{"compound": "MgZn4S3Te2", "space_group": "R3m, No. 160", "method": "HSE06", "calculated direct gap Eg,dir [eV]": 1.274}
{"compound": "2H-CuAlO2", "space_group": "P63/mmc", "system": "(10-10) surface, 12.3 Å film", "method": "N12-SX", "calculated direct gap Eg,dir [eV]": 3.449}
{"compound": "Hf2ZrS4Se2", "space_group": "C2, No. 5", "system": "2D form, N = 2 layers", "method": "HSE06+D3", "calculated direct gap Eg,dir [eV]": 2.240, "hole eff. mass (directional harmonic avg.) [m_0]": 0.248}
{"compound": "YScN2", "space_group": "R-3m", "system": "(10-10) surface, 3.8 Å film", "method": "r2SCAN", "calculated direct gap Eg,dir [eV]": 2.313}
{"compound": "Zn2OSe", "space_group": "I-42d, No. 122", "system": "(110) surface plane, 7.2-Å-thick slab", "method": "HSE06", "calculated direct gap Eg,dir [eV]": 2.434}
{"compound": "BeGeN2", "space_group": "Pna2_1, No. 33", "system": "(010) surface plane, 8.9-Å-thick slab", "method": "r²SCAN+rVV10", "calculated direct gap Eg,dir [eV]": 2.822, "lab value": "bulk BeGeN2 (Pmc21): band gap = 4.9 eV (powder, diffuse reflectance)"}
{"compound": "Rb2AgCoCl6", "space_group": "P-3m1", "system": "(10-10) surface, 17.8 Å film", "method": "N12-SX", "calculated direct gap Eg,dir [eV]": 2.765}
{"compound": "MgCd4S3Se2", "space_group": "R3m, No. 160", "system": "(11-20) surface plane, 8.3-Å-thick slab", "method": "HSE06", "calculated direct gap Eg,dir [eV]": 2.628}
{"compound": "FrCdI3", "space_group": "C2/m, No. 12", "system": "(110) surface plane, 17.4-Å-thick slab", "method": "HSE06", "calculated direct gap Eg,dir [eV]": 3.918}
{"compound": "CaHfO3", "space_group": "R-3, No. 148", "system": "(11-20) surface plane, 8.3-Å-thick slab", "method": "HISS", "calculated direct gap Eg,dir [eV]": 6.032}
{"compound": "RbLiO", "space_group": "Pnma, No. 62", "system": "(010) surface plane, 8.7-Å-thick slab", "method": "r2SCAN", "calculated direct gap Eg,dir [eV]": 1.849}
{"compound": "SrLaCuSe3", "space_group": "P2_1/m, No. 11", "system": "(010) surface plane, 8.2-Å-thick slab", "method": "HSE06", "calculated direct gap Eg,dir [eV]": 2.521}
{"compound": "In2Al3P2As3", "space_group": "C2, No. 5", "system": "(100) surface plane, 9.1-Å-thick slab", "method": "PBEsol", "calculated direct gap Eg,dir [eV]": 0.938}
{"compound": "Fr4RbBr5", "space_group": "Immm, No. 71", "system": "(100) surface plane, 10.2-Å-thick slab", "method": "HSE06", "calculated direct gap Eg,dir [eV]": 4.575}
{"compound": "wurtzite-stannite Li2CdGeS4", "system": "(010) surface plane, 13.6-Å-thick slab", "method": "HSEsol", "calculated direct gap Eg,dir [eV]": 3.550, "lab value": "bulk Li2CdGeS4 (Pmn21): band gap = 3.1 eV"}
{"compound": "ZrS2I2", "space_group": "C2/m, No. 12", "method": "HSE06+D3", "calculated direct gap Eg,dir [eV]": 2.260}